Calculated properties

GFN1-xTB (tight binding) run on InBi4Se7 (space group P-3m1), -1% biaxial strain in the (0001) plane finished: E_strain = 1.113 meV/atom, average in-plane stress (tensile positive) = -0.640 GPa
MS-PBEl run on MgB4 (space group Pnma), +2.4% biaxial strain in the (001) plane finished: cell volume per atom = 9.3 Å3/atom; vs experiment: unstrained MgB4 (Pnma): volume 9.04 Å³/atom (diffraction)
BEEF-vdW run on tetragonal MnCo3Ni12 (space group P4/mmm) (remark: doubtful: it includes the strain energy of another functional's geometry) finished: formation energy from the elements = 0.00 eV/atom
DFT (PBEsol) run on rhombohedral Ti6Mo7 (space group R-3m), constrained to the Ti6Cr7 lattice finished: near-Fermi-level density of states (DOS, window half-width ≈ 0.4 eV) = 0.819 states/eV per atom
MACE-MPA-0 (machine-learned potential) run on AgCNSe (space group Pnnm) finished: wavenumber of the lowest-lying optical phonon at the Brillouin zone centre (negative if imaginary) = 24.96 cm^-1
MACE-MPA-0 (machine-learned potential) run on alpha-Fe2O3, [11-20]–[0001] shear strain: +2.25% finished: E_strain = 1.126 meV/atom, shear stress = 1.472 GPa
DFT (PBEsol) run on monoclinic Rh6SnPb (space group Cm) finished: cell volume per atom = 15.2 Å3/atom
Stillinger-Weber (force field) run on orthorhombic Zn3SeTe2 (space group C222), ε_biax = +0.75% in the (001) plane (remark: doubtful: it relaxed to a cell whose proportions differ from the given one's by over 8%) finished: cell volume per atom = 25.0 Å3/atom
rMS-RPBEl run on trigonal SrCaCu2As2 (space group P-3m1), ε_[0001] = +0.75%, uniaxial finished: near-Fermi-level density of states (DOS, window half-width ≈ 0.2 eV) = 0.107 states/eV per atom
r2SCAN+D3(BJ) run on triclinic C14H4F6N4 (space group P-1) finished: bulk modulus B = 12 GPa
WC run on Cd3SbBr3 (space group Pm-3m), -3.6% biaxial strain in the (111) plane finished: calculated band gap = 0.00 eV
TASK run on D019 Fe3Ga (space group P63/mmc), +2% uniaxial strain along [0001] finished: near-Fermi-level density of states (DOS, window half-width ≈ 0.2 eV) = 0.665 states/eV per atom, spin polarisation of the electronic states near the Fermi level = -47.31 %, max. atomic spin moment m_s = 2.626 Bohr magnetons; vs experiment: unstrained Fe3Ga (Fm-3m): ordered moment 2.5 μB (for Fe)
r2SCAN+D3(BJ) run on tetragonal Mg3Sn2ZnO6 (space group P4mm), pressure: 4.5 GPa (remark: doubtful) finished: electron effective mass m* = 0.64 m_e
r2SCAN+D3(BJ) run on triclinic C14H12N2O4 (space group P-1), pressure: 1.5 GPa (remark: doubtful: two programs disagree under rVV10) finished: length of lattice vector a = 3.680 Å, distance from hydrogen to the furthest atom in its first coordination sphere = 1.083 Å; vs experiment: C14H12N2O4 (P-1): a = 3.804, b = 8.874, c = 9.876 Å (single crystal, 150 K, single-crystal diffraction, on the paper's own axes)
r2SCAN meta-GGA run on trigonal Mn2Co3Sn (space group P-3m1), constrained to the Mn2Co3Ge lattice finished: near-Fermi-level density of states (DOS, window half-width ≈ 0.2 eV) = 0.323 states/eV per atom, spin polarisation of the electronic states near the Fermi level = 69.37 %, max. atomic spin moment m_s = 3.137 Bohr magnetons
DFT-LDA run on cubic NbAlF3 (space group Pm-3m), constrained to the NbGaF3 lattice finished: near-Fermi-level density of states (DOS, window half-width ≈ 0.2 eV) = 1.114 states/eV per atom